Computed values

Within DFT (r2SCAN), CuAsTe (Pnma) (remark: without LO-TO splitting) is found to have a highest-frequency Γ mode without LO–TO splitting of 243 cm-1.
In experiments on MoIr (Pmma), the volume is 14.64 Å³/atom (diffraction). Within r2SCAN+rVV10, MoIr (P4/mmm, No. 123) is found to have an average volume per atom of 15 Å³/atom.